With rVV10, we obtain for Mn2SbPSe6 in R3 (+2.4% biaxial strain in the (0001) plane) a magnetic moment of 0.8 Bohr magnetons per atom. With TPSS, we obtain for rutile VO2 in P42/mnm (-3.6% uniaxial strain along [001]) a magnetic moment of 0.3 Bohr magnetons per atom. Calculations on B2 CoFe with PBE yield a magnetic moment of 2.3 Bohr magnetons per atom. In the lab, it shows a saturation moment per atom of 2.35 μB (CsCl type (B2), atomically ordered). With r2SCAN, we obtain for Mn5ZnO8 in F-43m a magnetic moment of 1.5 Bohr magnetons per atom. With PBEsol, we obtain for TaNb3Co8 in P3m1 (spins alternating (11-20) planes) (remark: doubtful) a magnetic moment of 0.2 Bohr magnetons per atom. Calculations on Mg2Cr2Ta2O9 in C2/c with PBE+U yield a magnetic moment of 0.5 Bohr magnetons per atom. Calculations on HfVSe4 in Cmmm with PBEsol yield a magnetic moment of 0.2 Bohr magnetons per atom. With PBEsol, we obtain for CoCuAl2 in P4/mmm (+3% uniaxial strain along [001]) a magnetic moment of 0.0 Bohr magnetons per atom. With PBEsol, we obtain for NiCoIn in P3m1 a magnetic moment of 0.5 Bohr magnetons per atom. Calculations on a two-dimensional structure of V2S2SeTe with LDA yield a magnetic moment of 0.2 Bohr magnetons per atom. With rev-vdW-DF2, we obtain for SnReSe4 in P2/m (at 0.5 GPa) a magnetic moment of 0.0 Bohr magnetons per atom. Calculations on Co3Pt2Cu3 in P-4m2 with TPSS yield a magnetic moment of 0.8 Bohr magnetons per atom. Calculations on a two-dimensional structure of MnI2 with PBEsol (remark: not the ground state) yield a magnetic moment of 1.7 Bohr magnetons per atom. Calculations on VMnO3 in R32 with PBEsol yield a magnetic moment of 1.2 Bohr magnetons per atom. With PBE, we obtain for MnFe2Ni3 in Pmma (-0.75% uniaxial strain along [001]) a magnetic moment of 1.7 Bohr magnetons per atom. Calculations on MgMnF4 in Cmmm with LDA (VWN) yield a magnetic moment of 0.8 Bohr magnetons per atom. Calculations on Na2FeO3 in Cmc21 (-0.5% biaxial strain in the (001) plane) with PBEsol yield a magnetic moment of 0.0 Bohr magnetons per atom. With PBE, we obtain for Mg7Ni8Al3 in C2/m a magnetic moment of 0.0 Bohr magnetons per atom. With optB86b-vdW, we obtain for cubic perovskite BaRuO3 (remark: doubtful) a magnetic moment of 0.3 Bohr magnetons per atom. When it is measured, the saturation moment per atom is 0.16 μB (3C cubic perovskite). With PBEsol, we obtain for Ni7Ru in Fm-3m (remark: doubtful) a magnetic moment of 0.5 Bohr magnetons per atom. With LDA (VWN), we obtain for MnFePtCo9 in P3m1 a magnetic moment of 1.6 Bohr magnetons per atom. With r2SCAN, we obtain for Gd2O3 in P6/mmm a magnetic moment of 2.8 Bohr magnetons per atom. Calculations on GdGaAl2O6 in Cm with PBEsol+U yield a magnetic moment of 0.7 Bohr magnetons per atom. With revPBE, we obtain for rock-salt CrN in Fm-3m (remark: not the ground state) a magnetic moment of 1.3 Bohr magnetons per atom. Calculations on NaAgFeO2 in Cmc2_1 with r2SCAN yield a magnetic moment of 0.8 Bohr magnetons per atom. With LDA (VWN), we obtain for ordered EuCd0.5Zn0.5 in P4/mmm a magnetic moment of 3.5 Bohr magnetons per atom. Calculations on Li2MnF6 in P-3m1 (+2% biaxial strain in the (0001) plane) with rSCAN yield a magnetic moment of 0.3 Bohr magnetons per atom. With r2SCAN, we obtain for magnetite (Fe3O4) a magnetic moment of 0.6 Bohr magnetons per atom. Experiment gives it a saturation moment per atom of 0.586 μB (inverse spinel, low temperature). With r2SCANh, we obtain for Mn2BiCl in P3m1 (at 6 GPa) a magnetic moment of 0.0 Bohr magnetons per atom. With PBE, we obtain for Co in I-43m a magnetic moment of 1.7 Bohr magnetons per atom. In experiments on Co (hcp, P63/mmc), the saturation moment per atom is 1.7 μB. Calculations on TiIrO3 in R3c (at 5 GPa) with PBEsol yield a magnetic moment of 0.2 Bohr magnetons per atom. Calculations on B20 MnSi (+1.6% uniaxial strain along [111]) with AM05 yield a magnetic moment of 0.4 Bohr magnetons per atom. Measurements on unstrained MnSi (B20, P213) find a saturation moment per atom of 0.2 μB (spontaneous moment per Mn; helimagnetic in zero field).